YScGaN3 (P3m1), -3.6% biaxial strain in (0001), no Poisson relaxation; PBEsol; low-frequency dielectric constant 40.2
SnPO3 (C2/m); rev-vdW-DF2; hole conductivity effective mass (directional harmonic mean) 1.316 mₑ
AlN; revPBE+D3; hole conductivity effective mass (directional harmonic mean) 0.659 mₑ
Ca3BN3 (P4/mmm), uniaxial strain ∥ [100]: +2.25%, transverse dimensions constant; PBEsol; effective mass of electrons 0.35 mₑ
FeIr2Sn3 (Cmmm); PBEsol; net magnetic moment μ 0.29 μ_B/atom
ordered AlP0.75Sb0.25 (R3m), uniaxial strain ε = -1% along [0001]; PET-MAD-S 1.6+D3(BJ) (machine-learned potential); E(ε) − E(0) 1.005 meV per atom; longitudinal stress in uniaxial tension (+) or compression (−) -1.392 GPa
In2AlAs3 (I-4m2), using the In2AlP3 cell parameters; PET-MAD-S 1.6 (machine-learned potential); elastic tensor component C44 39.93 GPa; polycrystalline Poisson's ratio ν (Hill average) 0.362; vL (polycrystal) 4.835 km/s; polycrystalline shear wave velocity 2.250 km/s; Debye temperature from elastic wave velocities 262.0 K
Sn2HfGeSi2N8 (Cm); PBEsol; V/N 11.0 Å3/atom
SrAs2O6 (P-31m), external pressure of 2 GPa; PET-OMat-S (machine-learned potential) (remark: without LO-TO splitting); highest Γ-point phonon frequency 719 cm⁻¹
ordered In0.75Ga0.25Te, sheet, under an in-plane biaxial strain of +1.5%; PBE; effective mass of electrons 0.14 mₑ
2H-CuGaO2 (P63/mmc); PET-OMAD-S+D3(BJ) (machine-learned potential); lowest zone-centre optic mode frequency (negative when imaginary) 44.69 cm⁻¹
fluorite-type BaBr2; PBEsol; low-frequency dielectric constant 7.9
Hg3ZnS3Se (Pm); PET-MAD-S 1.6+D3(BJ) (machine-learned potential); V/N 24.8 Å3/atom
BaSrMn2O6 (P-6m2), -1.2% uniaxial strain along [1-100]; r2SCAN (remark: not the ground state); average lateral strain 0.264 %
TiNb2N3 (I4/mmm), uniaxial strain ε = +1% along [110]; PBE; V/N 10.5 Å3/atom
Fe3TeO6 (R3); r2SCAN (remark: doubtful: it includes the strain energy of another functional's geometry); enthalpy of formation -1.31 eV per atom
Zr3Ti4N7 (R3m), uniaxial strain ε = -1.5% along [0001]; PBE; cell parameter a 3.132 angstrom; unit cell dimension c 52.53 angstrom; D_calc 6.285 g/cm3; average nearest-neighbour interatomic distance 2.185 angstrom; shortest Zr nearest-neighbour distance 2.251 angstrom; longest center-to-vertex distance in the Zr coordination polyhedron 2.261 angstrom
Cd3HgS3Se (Pm), uniaxial strain ∥ [001]: +3%, transverse dimensions constant; SevenNet-l3i5 (machine-learned potential); E(ε) − E(0) 5.411 meV per atom; longitudinal stress in uniaxial tension (+) or compression (−) 2.090 GPa
AlBN2 (P3m1), -2.4% biaxial strain in (0001), no Poisson relaxation; SCAN; E(ε) − E(0) 20.24 meV per atom; mean in-plane normal stress in the tension-positive convention -16.81 GPa
GaAs, uniaxial strain ε = +4.5% along [110]; MACE-MPA-0 (machine-learned potential) (remark: without LO-TO splitting); highest Γ-point phonon frequency 244 cm⁻¹; vs expt.: unstrained GaAs (F-43m): highest zone-centre phonon 269 cm⁻¹ (far-infrared ellipsometry)
Lu2InGaO6 (P-3m1); vdW-DF-C09; effective mass of electrons 0.21 mₑ
2H-MoTe2, (0001)-plane biaxial strain: +1.5%; HSE06@PBE; theoretical band gap 1.02 eV; vs expt.: unstrained MoTe2 (P63/mmc): band gap 1.0 eV (indirect, bulk)
CdZn2Te3 (P63mc); PBEsol; bulk modulus B 46 GPa
ordered WS0.5Se1.5 (P-6m2); GFN1-xTB (tight binding); total energy with respect to the P3m1-ordered phase 2.333 meV per atom